Calculated properties

We ran PBEsol on Zr6RuS (P-1) and found that its formation enthalpy is -0.49 eV/atom.

When CdSc2Ni (P4/mmm) is calculated with PBEsol, the volume per atom is 18.2 Å³/atom.

We ran SevenNet-l3i5 (machine-learned potential) on Ba2NbSnO6 (P4/mmm) and found that its compression modulus is 113 GPa.

When Zn3La2Si (Fmmm, orthorhombic) is calculated with r²SCAN, the volume per atom is 22.7 Å³/atom.

We ran PET-OMAD-S (machine-learned potential) on RbBrCl2 (R-3m) (-2% biaxial strain in the (0001) plane) and found that its energy difference ΔE with respect to the unstrained lattice is 2.343 meV/atom and its ⟨σ_∥⟩ (tension positive) is -0.670 GPa.

When Ir2NiSi2 (P3m1) is calculated with GAM, the volume per atom is 14.9 Å³/atom.

We ran LDA on TaV5SiC3 (P3m1, trigonal) and found that its DOS within ~0.2 eV of E_F is 0.799 states/eV per atom, its spin polarization near the Fermi level is -3.74 % and its maximum atom-resolved spin moment is 0.158 μ_B.

When NiNb2Ta3 (Cmmm, orthorhombic) is calculated with MACE-MPA-0 (machine-learned potential), the compression modulus is 198 GPa.

We ran PBEsol on Fe2PdNi5 (Pmmm) and found that its volume per atom is 11.2 Å³/atom.

We ran PBEsol on Mn3N2 (manganese(II) nitride) (I4/mmm, tetragonal) (-3% uniaxial strain along [001]) (remark: not the ground state) and found that its average transverse strain is 1.191 %.

When IrRuNb2O8 (Imm2, orthorhombic) (+1% biaxial strain in the (001) plane) is calculated with HSE06, the maximum atom-resolved spin moment is 0.811 μ_B.

We ran GLLB-SC on CsBrCl2 (caesium dichlorobromide) (P6_3/mmc, hexagonal) (+1% biaxial strain in the (0001) plane) and found that its electron band mass is 2.10 m0.

When cubic ScK3F6 is calculated with LDA, the formation enthalpy is -3.45 eV/atom.

We ran B1WC on Cs2MnF6 (cesium hexafluoromanganate(IV)) (P-3m1, trigonal) (-1% biaxial strain in the (0001) plane) and found that its calculated VBM–CBM gap is 4.98 eV.

When TaCo2B (P21/c) is calculated with PBEsol, the DOS within ~0.4 eV of E_F is 0.829 states/eV per atom, the Voigt–Reuss–Hill shear modulus is 138.1 GPa, the aggregate Young's modulus Y (VRH) is 359.1 GPa, the Poisson's ratio from the Hill-averaged bulk and shear moduli is 0.300, the polycrystalline longitudinal sound velocity is 6.266 km/s and the polycrystalline shear wave velocity is 3.347 km/s.

We ran HSE06 on NaAgBaCoV2O8 (P3m1) and found that its magnetic moment per atom is 0.21 μB per atom.

When Sn4InAu2 (R-3m, rhombohedral) is calculated with PET-OMAD-S (machine-learned potential) (remark: without LO-TO splitting), the ω_max(Γ) is 139 cm-1.

When InPdCaGe (R3m, rhombohedral) is calculated with PET-MAD-S 1.6 (machine-learned potential), the formation enthalpy is -0.53 eV/atom.

We ran SCAN on CrCaO2 (P4/mmm, tetragonal) (remark: not the ground state; doubtful: it includes the strain energy of another functional's geometry) and found that its formation enthalpy is -2.60 eV/atom.

We ran SCAN+rVV10 on Co2VTa (P2_1/m, monoclinic) (at 12 GPa) and found that its DOS within ~0.2 eV of E_F is 0.761 states/eV per atom.

When Al6Ag5 (Immm, orthorhombic) is calculated with MACE-MPA-0 (machine-learned potential) (remark: doubtful: it relaxed to a cell whose proportions differ from the given one's by over 8%), the Voigt–Reuss–Hill shear modulus is 14.97 GPa, the aggregate Young's modulus Y (VRH) is 42.12 GPa, the Poisson's ratio from the Hill-averaged bulk and shear moduli is 0.407, the polycrystalline longitudinal sound velocity is 3.965 km/s, the polycrystalline shear wave velocity is 1.568 km/s and the Θ_D (elastic) is 204.2 K.

We ran HSE06 on χ-Co3W (+0.8% biaxial strain in the (10-10) plane) (remark: doubtful) and found that its volume per atom is 11.7 Å³/atom. In experiments on unstrained Co3W (P63/mmc), the volume is 11.69 Å³/atom (diffraction).

When CoNi3GeSi3 (R3) (-1.5% biaxial strain in the (0001) plane) is calculated with r2SCAN+rVV10, the DOS within ~0.2 eV of E_F is 0.309 states/eV per atom, the energy difference ΔE with respect to the unstrained lattice is 5.232 meV/atom and the ⟨σ_∥⟩ (tension positive) is -5.121 GPa.

When HfTa2WC3 (R3m) is calculated with PET-OMat-S (machine-learned potential), the Voigt–Reuss–Hill shear modulus is 142.9 GPa, the aggregate Young's modulus Y (VRH) is 362.6 GPa, the C11 is 484.1 GPa, the C12 is 145.9 GPa, the C13 is 152.2 GPa and the C33 is 484.5 GPa.

We ran MACE-MPA-0+D3(BJ) (machine-learned potential) on Mg2CdSn3O6 (Cm) (remark: without LO-TO splitting) and found that its ω_max(Γ) is 540 cm-1.

When ordered MgS0.5Se0.25Te0.25 (P3m1, trigonal) (-1% biaxial strain in the (0001) plane) is calculated with PBEsol, the energy difference ΔE with respect to the unstrained lattice is 1.191 meV/atom and the ⟨σ_∥⟩ (tension positive) is -0.738 GPa.

We ran r²SCAN on O3-NaScO2 (R-3m) and found that its lattice constant a is 3.163 angstrom, its c lattice constant is 16.17 angstrom, its crystallographic density D_x is 3.554 g/cm^3, its average nearest-neighbour interatomic distance is 2.207 angstrom, its distance from scandium to the closest atom in its first coordination shell is 2.137 angstrom and its distance from Sc to its farthest first-shell neighbor is 2.137 angstrom. When NaScO2 (R-3m) is measured, a = 3.166, c = 16.27 Å (diffraction).

We ran rev-vdW-DF2 on rock-salt ZrN (Fm-3m) and found that its compression modulus is 261 GPa. Experimentally, ZrN (Fm-3m) has a bulk modulus of 216 GPa (single crystal, from measured single-crystal elastic constants).

When Sn4Ni4Y3 (Immm, orthorhombic) is calculated with MACE-MPA-0 (machine-learned potential) (remark: without LO-TO splitting), the ω_max(Γ) is 202 cm-1.

When ReTiS4 (P-3m1, trigonal) (at 4 GPa) is calculated with LDA, the DOS within ~0.4 eV of E_F is 0.647 states/eV per atom, the spin polarization near the Fermi level is 1.98 % and the maximum atom-resolved spin moment is 0.104 μ_B.

When Pd2SbTe3 (P-3m1, trigonal) is calculated with TPSS, the DOS within ~0.4 eV of E_F is 0.483 states/eV per atom.

We ran MACE-MPA-0 (machine-learned potential) on Sn4CuCoNi2 (P-3m1, trigonal) and found that its C44 is 59.10 GPa, its Poisson's ratio from the Hill-averaged bulk and shear moduli is 0.327, its polycrystalline longitudinal sound velocity is 4.298 km/s, its polycrystalline shear wave velocity is 2.178 km/s and its Θ_D (elastic) is 278.2 K.